Computed values

* Mo3CsS3 (P6_3/m): r2SCAN+rVV10 magnetic moment 0.00 μ_B/atom
* SnFeRh2 (I4/mmm): DFT-r2SCAN magnetic moment 1.03 μ_B/atom; vs observed: saturation moment per atom = 0.925 μB
* AlFe3Mn4 (Fmmm): DFT-r2SCAN magnetic moment 0.57 μ_B/atom
* Ga2Ge2O7 (P2_1/c): DFT-r2SCAN magnetic moment 0.00 μ_B/atom